K2S3 [Cmc2_1], +0.8% [100] uniaxial strain
functional: HSE06
calculated band gap: 2.26 eV

CsMgP [P4/nmm]
functional: LDA (VWN)
calculated band gap: 1.32 eV

Al3AuO6 [P-1], under 4 GPa
functional: HSE06
calculated band gap: 3.52 eV

ordered Ti0.75Hf0.25C [Cmmm], under biaxial strain of -3% in the (001) plane
functional: r2SCAN
calculated band gap: 0.00 eV

Cd3SeTe3Zn [P3m1]
functional: mBJ
calculated band gap: 1.54 eV

Co3Pt2Si5 [P4/mmm]
functional: HSE06
calculated band gap: 0.00 eV

AgBC4N4 [P-43m], +1.6% [001] uniaxial strain
functional: HSE06
calculated band gap: 6.05 eV

Ga2Al2PAs3 [P3m1]
functional: LC-ωPBE
calculated band gap: 6.20 eV

As3KZn4 [P4/mmm]
functional: optPBE-vdW
calculated band gap: 0.00 eV

C18H10F2N2O4 [P-1], under 1 GPa
functional: HSE06+D3(BJ)
calculated band gap: 0.00 eV

Cd2S2TeZn [P3m1], +1.5% axial strain along [1-100] at fixed cross-section
functional: PBEsol
calculated band gap: 0.00 eV

La2O3 [Pnma], under biaxial strain of +0.5% in the (100) plane
functional: PBE0
calculated band gap: 4.61 eV
lab value: unstrained La2O3 (P-3m1): band gap = 6.0 eV

GeSi3Te4Ti2Zr2 [C2]
functional: HSEsol
calculated band gap: 0.00 eV

orthorhombic antiperovskite Ba3GeO
functional: M06
calculated band gap: 1.20 eV
lab value: band gap = 0.58 eV (orthorhombic inverse perovskite, ceramic, 300 K, diffuse reflectance)

Be2MgS5Zn2 [R3m], R3m chemical order, 10% hetero-pairs
functional: HSE06
calculated band gap: 3.74 eV

Cl2HK [P2_1/m]
functional: HSE06
calculated band gap: 6.81 eV

In6AlN3As4 [R3m]
functional: rMS-RPBEl
calculated band gap: 0.00 eV

MoSe4Te2V2 [P3m1], in the Ta2MoSe4Te2 lattice
functional: HSE06
calculated band gap: 0.00 eV

As2Au4Cd [R-3m]
functional: HSE06
calculated band gap: 0.00 eV

AlGa7S3Se5 [P3m1], [1-100], [11-20] shear strain component = +6.75%
functional: rev-vdW-DF2
calculated band gap: 0.93 eV

AgTl5 [P4/mmm]
functional: PBEsol
calculated band gap: 0.00 eV

PbCdSTe [R3m], at 1.5 GPa
functional: vdW-DF-cx
remark: doubtful: the gap is so narrow that the bands may be crossed or inverted
calculated band gap: 0.10 eV

Ag2Au2Sn3 [Amm2]
functional: LDA
calculated band gap: 0.00 eV

CoO6Pb2W [Fm-3m]
functional: TPSS
calculated band gap: 0.00 eV